Crystal	Space group	Case	Method	Remark	Result	observed
PbCdTi₂	Pmmm	-	PBE	-	volume 19.9 Å³/atom	-
Si₂CGe	P3m1	-1.2% uniaxial deformation along [0001]	LDA (VWN)	-	calculated band gap 0.00 eV	-
Zr₂SnCGe₂	I4̄m2	(001) plane strained biaxially by -1.5%	PBE	-	density of states within about 0.2 eV of the Fermi level 0.430 states/eV per atom; mean in-plane stress, positive in tension -0.894 GPa	-
ZnMg₂O₃	P6̄m2	(0001) plane strained biaxially by +0.5%	r2SCAN	-	hole mass (harmonic mean over directions) 1.883 m_e; energy relative to the unstrained cell 0.396 meV/atom; mean in-plane stress, positive in tension 1.279 GPa	-
Al₂InN₃	Cc	(001) plane strained biaxially by -2.25%	revPBE	-	hole mass (harmonic mean over directions) 0.812 m_e	-
TiHfPb₂O₆	I4mm	-	HSE03	-	calculated smallest direct gap 3.661 eV	-
GeSiCSn	Pmm2	at 4 GPa	PET-MAD-S 1.6 (machine-learned potential)	-	volume 17.4 Å³/atom	-
YLa₅O₉	P3m1	(0001) plane strained biaxially by +1.2%	PBE	-	energy relative to the unstrained cell 3.110 meV/atom; mean in-plane stress, positive in tension 2.623 GPa	-
NbCrCSi	R3m	-	AM05	-	density of states within about 0.2 eV of the Fermi level 0.931 states/eV per atom; mean Fermi velocity 2.591 10⁵ m/s; spin polarisation near the Fermi level -10.62 %; largest spin moment on one atom 0.341 μB	-
tungsten(VI) dioxydibromide	Pmma	+0.5% uniaxial deformation along [100]	rev-vdW-DF2	doubtful	electron effective mass 0.37 m_e	-
AlGaAsSb	P3m1	(0001) plane strained biaxially by -1%	PBE	without LO-TO splitting	highest zone-center phonon 348 cm-1	-
Ca2In2O5	Ima2	+1% biaxial strain in the (001) plane, other dimensions held	HSE06@PBE	-	calculated smallest direct gap 2.181 eV	-
defect chalcopyrite CdAl2Se4	I-4	-	SevenNet-0 (machine-learned potential)	-	volume 26.8 Å³/atom	volume 25.20 Å³/atom (diffraction)
CaF2-type Ga₂Pt	-	(001) biaxial strain, ε_∥ = +1.6%, ε_⊥ = 0	PBE	-	density of states within about 0.2 eV of the Fermi level 0.452 states/eV per atom; mean Fermi velocity 9.250 10⁵ m/s; energy relative to the unstrained cell 6.369 meV/atom; mean in-plane stress, positive in tension 3.369 GPa	-
Al₂YLaO₆	I4̄2m	(100) plane strained biaxially by +2%	PBEsol	-	electron effective mass 0.65 m_e	-
ReMoS₄	-	free-standing 2D crystal, strained +4% along both in-plane axes	PBE	-	mean distance to the nearest neighbour 2.404 Å; height between the outermost atoms 3.054 Å; shortest distance from S to its first shell of neighbours 2.395 Å; longest distance from S to its first shell of neighbours 2.479 Å	-
Hf₃CN₂	C2/m	(001) plane strained biaxially by -3%	AM05	-	volume 11.1 Å³/atom	-
iron platinum	Imm2	+3.6% shear deformation between [100] and [010]	PBEsol	-	density of states within about 0.2 eV of the Fermi level 0.818 states/eV per atom; spin polarisation near the Fermi level -36.08 %; largest spin moment on one atom 2.973 μB; energy relative to the unstrained cell 8.186 meV/atom; shear stress 5.340 GPa	unstrained FePt (P4/mmm): ordered moment 2.8 μB (for Fe)
AlFeLa₂O₆	Fm3̄m	-	PBE	not the ground state	formation energy -2.80 eV/atom	-
Al₄Ni₄CoMn	P4mm	(001) plane strained biaxially by +3%	PBE	-	density of states within about 0.2 eV of the Fermi level 0.521 states/eV per atom; spin polarisation near the Fermi level -3.68 %; largest spin moment on one atom 3.301 μB; energy relative to the unstrained cell 11.05 meV/atom; mean in-plane stress, positive in tension 4.476 GPa	-
Al₇As₄Sb₃	R3m	(0001) plane strained biaxially by -4.5%	PBE	doubtful: the gap is so narrow that the bands may be crossed or inverted	calculated band gap 0.14 eV	Al7As4Sb3 (alloy, F-43m): band gap 1.64 eV (film, photocurrent spectrum)
WSSe	-	free-standing 2D crystal	PBE	-	lattice constant a 3.251 Å; mean distance to the nearest neighbour 2.465 Å; height between the outermost atoms 3.252 Å	-
NbSn3S8	Pm	-	LDA	-	volume 21.1 Å³/atom	-
Ru₂CuP₂I₂	F4̄3m	+0.5% uniaxial deformation along [111]	PBEsol	-	density of states within about 0.4 eV of the Fermi level 0.443 states/eV per atom	-